## In2LaN3 [P-3m1]
PET-OMAD-S (machine-learned potential) results
elastic stiffness c44: 75.59 GPa
ν (Hill average): 0.233
longitudinal sound speed in the polycrystalline material: 5.898 km/s
polycrystalline transverse sound velocity: 3.480 km/s
Θ_D (elastic): 474.0 K

## C2HgMgO6 [R-3]
MACE-MPA-0 (machine-learned potential) results
elastic stiffness c44: 15.00 GPa
ν (Hill average): 0.373
longitudinal sound speed in the polycrystalline material: 5.058 km/s
polycrystalline transverse sound velocity: 2.274 km/s
Θ_D (elastic): 342.8 K

## paraelectric LiNbO3 [R-3c]
SevenNet-0 (machine-learned potential) results
elastic stiffness c44: 77.15 GPa

## Al3AsSb2 [P3m1]
PET-OMat-S (machine-learned potential) results
elastic stiffness c44: 25.47 GPa

## Ag3AsP2Pb3 [P-6]
PET-OMAD-S (machine-learned potential) results
elastic stiffness c44: 29.49 GPa

## Co4Ir [I4/mmm]
MACE-MPA-0 (machine-learned potential) results
elastic stiffness c44: 149.2 GPa
ν (Hill average): 0.276
longitudinal sound speed in the polycrystalline material: 5.628 km/s
polycrystalline transverse sound velocity: 3.130 km/s
Θ_D (elastic): 455.9 K

## GeN8PbSi4 [R3m]
PET-MAD-S 1.6 (machine-learned potential) results
elastic stiffness c44: 172.2 GPa

## AlC3Hf5Si [R3m]
SevenNet-0 (machine-learned potential) results
elastic stiffness c44: 75.68 GPa
ν (Hill average): 0.306
longitudinal sound speed in the polycrystalline material: 4.924 km/s
polycrystalline transverse sound velocity: 2.601 km/s
Θ_D (elastic): 346.8 K

## Hf2O9Sr3Ta [P-3m1]
SevenNet-0 (machine-learned potential) results
elastic stiffness c44: 90.31 GPa
ν (Hill average): 0.302
longitudinal sound speed in the polycrystalline material: 5.843 km/s
polycrystalline transverse sound velocity: 3.113 km/s
Θ_D (elastic): 430.0 K

## rutile GeO2 [P42/mnm]
PET-OMAD-S+D3(BJ) (machine-learned potential) results
elastic stiffness c44: 151.3 GPa
ν (Hill average): 0.279
longitudinal sound speed in the polycrystalline material: 7.996 km/s
polycrystalline transverse sound velocity: 4.428 km/s
Θ_D (elastic): 698.3 K
observed: C44 161.5 GPa (rutile structure, 298 K), Poisson's ratio 0.26 (tetragonal), longitudinal speed of sound 8.56 km/s (rutile, 298 K), transverse speed of sound 4.9 km/s (rutile, 298 K), Debye temperature 870 K (tetragonal)

## Sb4Si3 [P63/m]
PET-OMat-S (machine-learned potential) results
elastic stiffness c44: 9.25 GPa
ν (Hill average): 0.376
longitudinal sound speed in the polycrystalline material: 3.378 km/s
polycrystalline transverse sound velocity: 1.506 km/s
Θ_D (elastic): 157.7 K

## BaHfO2S [P4/mmm]
SevenNet-0 (machine-learned potential) results
elastic stiffness c44: 45.84 GPa
ν (Hill average): 0.282
longitudinal sound speed in the polycrystalline material: 5.799 km/s
polycrystalline transverse sound velocity: 3.196 km/s
Θ_D (elastic): 403.1 K

## Pb2SnTiO6 [P4/mmm]
MACE-MPA-0 (machine-learned potential) results
elastic stiffness c44: 80.18 GPa

## Al4InN5 [R-3m]
SevenNet-l3i5 (machine-learned potential) results
elastic stiffness c44: 111.8 GPa
ν (Hill average): 0.286
longitudinal sound speed in the polycrystalline material: 9.103 km/s
polycrystalline transverse sound velocity: 4.984 km/s
Θ_D (elastic): 786.1 K

## rutile SnO2 [P42/mnm]
PET-MAD-S 1.6 (machine-learned potential) results
elastic stiffness c44: 98.69 GPa
ν (Hill average): 0.290
longitudinal sound speed in the polycrystalline material: 6.943 km/s
polycrystalline transverse sound velocity: 3.777 km/s
Θ_D (elastic): 546.7 K
observed: C44 103.1 GPa (cassiterite (rutile structure), 298 K), Poisson's ratio 0.294 (rutile, 298 K, Hill average from single-crystal constants, ultrasonic pulse), longitudinal speed of sound 7.14 km/s (rutile, polycrystal), transverse speed of sound 3.75 km/s (polycrystal, ultrasonic), Debye temperature 570 K

## body-centered cubic K
r2SCAN+D3(BJ) results
elastic stiffness c44: 2.75 GPa
ν (Hill average): 0.334
observed: C44 1.88 GPa (cubic, single crystal, 295 K), Poisson's ratio 0.35 (bcc, polycrystal, derived from measured elastic moduli)

## AgMo [R-3m], on the lattice of MoCu
MACE-MPA-0 (machine-learned potential) results
elastic stiffness c44: 88.05 GPa
ν (Hill average): 0.421
longitudinal sound speed in the polycrystalline material: 6.708 km/s
polycrystalline transverse sound velocity: 2.473 km/s
Θ_D (elastic): 345.9 K

## Al2NbRu3 [P-3m1]
PET-OMat-S (machine-learned potential) results
elastic stiffness c44: 104.2 GPa
ν (Hill average): 0.294
longitudinal sound speed in the polycrystalline material: 6.391 km/s
polycrystalline transverse sound velocity: 3.454 km/s
Θ_D (elastic): 471.4 K

## ScS [Fm-3m], on the lattice of LaS
LDA results
elastic stiffness c44: 22.36 GPa
ν (Hill average): 0.042

## CNbW [R3m]
PET-MAD-S 1.6 (machine-learned potential) results
elastic stiffness c44: 50.30 GPa
ν (Hill average): 0.357
longitudinal sound speed in the polycrystalline material: 5.499 km/s
polycrystalline transverse sound velocity: 2.591 km/s
Θ_D (elastic): 367.5 K

## ThAs2 [P4/nmm]
PET-OMat-S (machine-learned potential) results
elastic stiffness c44: 24.34 GPa
ν (Hill average): 0.319
longitudinal sound speed in the polycrystalline material: 4.000 km/s
polycrystalline transverse sound velocity: 2.062 km/s
Θ_D (elastic): 237.4 K

## B4HfNb [P6/mmm]
PET-OMAD-S (machine-learned potential) results
elastic stiffness c44: 229.5 GPa
ν (Hill average): 0.179
longitudinal sound speed in the polycrystalline material: 7.370 km/s
polycrystalline transverse sound velocity: 4.609 km/s
Θ_D (elastic): 716.5 K

## LiSr3TaO6 [R-3c]
SevenNet-l3i5 (machine-learned potential) results
elastic stiffness c44: 42.90 GPa
ν (Hill average): 0.280
longitudinal sound speed in the polycrystalline material: 5.237 km/s
polycrystalline transverse sound velocity: 2.895 km/s
Θ_D (elastic): 393.5 K

## Si3Sn [P3m1]
GFN1-xTB (tight binding) results
elastic stiffness c44: 23.60 GPa